First-principles data

r2SCAN+D3(BJ) run on C9H5F3MoO3 [P1, triclinic], external pressure of 4 GPa finished: lowest optical phonon frequency at Γ (imaginary shown as negative) = 57.27 cm⁻¹
HSE run on Ni2AgCu5 [C2/m, monoclinic], +2% equibiaxial strain in (010), other strain components zero finished: DOS near EF (about ±0.2 eV) = 0.257 states/eV per atom, spin polarisation of the electronic states near the Fermi level = -15.02 %, largest single-site spin moment (m_max) = 0.888 μ_B
LDA run on K2Na2PoTe [P4/nmm, tetragonal] finished: volume per atom = 33.2 Å³ per atom
HISS run on Y3Li4Ge4 [Immm, orthorhombic], using the Y3Cu4Ge4 cell parameters finished: DOS near EF (about ±0.4 eV) = 0.174 states/eV per atom
r²SCAN run on HfNb5VN7 [I4mm, tetragonal] finished: density = 8.783 g/cm^3, mean NN distance = 2.158 Å, length of lattice vector a = 3.100 Å, unit-cell edge length c = 31.16 Å, V-site bond length averaged over the 6 nearest neighbours = 2.168 Å
TASK run on Li2SnBr6 [P-31m, trigonal] (remark: doubtful) finished: electron effective mass m* = 0.88 m0
MACE-MPA-0 (machine-learned potential) run on Ru5NiSi6 [C2/m, monoclinic] finished: formation energy from the elements = -0.54 eV atom⁻¹
GGA-PBEsol run on CaRuO4 [I41/amd], -2% biaxial strain in the (001) plane finished: harmonic mean of the directional hole effective masses = 2.759 m0, largest single-site spin moment (m_max) = 0.973 μ_B, E_strained − E_unstrained = 5.830 meV atom⁻¹, direction-averaged in-plane stress σip (positive for tension) = -3.023 GPa
PET-OMat-S (machine-learned potential) run on CrSi [P213], -1.5% biaxial strain in the (110) plane finished: volume per atom = 11.8 Å³ per atom [experimental value: unstrained CrSi (P213): volume 12.33 Å³/atom (diffraction)]
BEEF-vdW run on Cd3Sn2Se3TeS [Cm, monoclinic], using the Cd3Zn2Se3TeS cell parameters (remark: doubtful: a control may not isolate what it is meant to, or may not be quite as described) finished: theoretical lowest direct band-gap energy E_dir = 1.137 eV
HSE run on zinc-blende SiSn finished: volume per atom = 27.1 Å³ per atom
LDA run on MgCoCl3I [P1, triclinic] finished: magnetization M = 0.50 μ_B/atom